{"formula": "Na2MoF5", "sg": "P4/mmm", "xc": "HSE06", "remark": "not the ground state", "total magnetic moment per atom [Bohr magnetons per atom]": 0.38}
{"formula": "Au3Mn2", "sg": "I4/mmm", "xc": "PBEsol", "remark": "not the ground state", "total magnetic moment per atom [Bohr magnetons per atom]": 1.61}
{"formula": "FeCo2PdN", "sg": "P4/mmm", "case": "shear strain of +3.38% between the [110] and [001] directions", "xc": "HSE12s", "total magnetic moment per atom [Bohr magnetons per atom]": 1.44}
{"formula": "YFeOSe2", "sg": "C2/m", "xc": "PBEsol", "total magnetic moment per atom [Bohr magnetons per atom]": 0.25}
{"formula": "TaVIr2O8", "sg": "Immm", "case": "+1% biaxial strain parallel to (001), zero out-of-plane strain", "xc": "AM05", "total magnetic moment per atom [Bohr magnetons per atom]": 0.08}
{"formula": "Sc3ZrTi2Co6", "sg": "Cmmm", "xc": "r2SCAN+rVV10", "remark": "doubtful", "total magnetic moment per atom [Bohr magnetons per atom]": 0.29}
{"formula": "Mn2FeSn", "sg": "F-43m", "xc": "HSE03", "total magnetic moment per atom [Bohr magnetons per atom]": 2.83, "expt.": "Mn2FeSn (alloy, P63/mmc): saturation moment per atom 1.045 μB (5 K, neutron powder diffraction)"}
{"formula": "CrMo", "sg": "Fd-3m", "case": "on the lattice of VMo", "xc": "LDA", "total magnetic moment per atom [Bohr magnetons per atom]": 0.00}
{"formula": "Fe3Si", "sg": "Fm-3m", "case": "-1.2% uniaxial strain along [110]", "xc": "PBEsol", "total magnetic moment per atom [Bohr magnetons per atom]": 1.17, "expt.": "unstrained Fe3Si (D0_3, Fm-3m): saturation moment per atom 1.27 μB (6.5 K, bulk, prepared at 800 C)"}
{"formula": "MnFe2ZnN", "sg": "P4/mmm", "case": "under biaxial strain of +1% in the (110) plane", "xc": "HSE06", "total magnetic moment per atom [Bohr magnetons per atom]": 1.72}
{"formula": "ZrIrCoAl", "sg": "F-43m", "case": "+2.4% biaxial strain in the (001) plane, other dimensions held", "xc": "PBEsol", "total magnetic moment per atom [Bohr magnetons per atom]": 0.25}
{"formula": "PtTiTe3S", "sg": "P3m1", "xc": "r2SCAN+SOC", "total magnetic moment per atom [Bohr magnetons per atom]": 0.03}
{"formula": "CoCu4Sn", "sg": "F-43m", "xc": "HSEsol", "remark": "not the ground state; doubtful", "total magnetic moment per atom [Bohr magnetons per atom]": 0.33}
{"formula": "Mn6ZnGaSn4", "sg": "P6/mmm", "xc": "BLYP+SOC", "total magnetic moment per atom [Bohr magnetons per atom]": 1.12}
{"formula": "Er2ScInO", "sg": "P4/mmm", "xc": "WC", "total magnetic moment per atom [Bohr magnetons per atom]": 0.90}
{"formula": "MnPtBr6", "sg": "R-3", "xc": "LDA", "total magnetic moment per atom [Bohr magnetons per atom]": 0.00}
{"formula": "MnInAl2", "sg": "I4/mmm", "xc": "LDA+SOC", "total magnetic moment per atom [Bohr magnetons per atom]": 0.51}
{"formula": "ZrNiCuZn", "sg": "F-43m", "case": "on the lattice of TiNiCuZn", "xc": "r2SCAN", "total magnetic moment per atom [Bohr magnetons per atom]": 0.00}
{"formula": "MnAu5", "sg": "P-62m", "xc": "LDA (VWN)", "total magnetic moment per atom [Bohr magnetons per atom]": 0.71}
{"formula": "VSSe", "sg": "P3m1", "xc": "AM05", "total magnetic moment per atom [Bohr magnetons per atom]": 0.22}
{"formula": "TiAu2", "sg": "I4/mmm", "case": "under biaxial strain of -1.2% in the (100) plane", "xc": "r2SCAN+D3(BJ)", "total magnetic moment per atom [Bohr magnetons per atom]": 0.17}
{"formula": "ScMnNiRh", "sg": "Pmmm", "xc": "optPBE-vdW", "total magnetic moment per atom [Bohr magnetons per atom]": 1.11}
{"formula": "Rb2VF4", "sg": "I4/mmm", "case": "under biaxial strain of -0.5% in the (001) plane", "xc": "r2SCAN+D3(BJ)", "total magnetic moment per atom [Bohr magnetons per atom]": 0.00}
{"formula": "AuCrS2", "sg": "R-3m", "case": "under biaxial strain of -2% in the (10-10) plane", "xc": "PBEsol", "total magnetic moment per atom [Bohr magnetons per atom]": 0.00}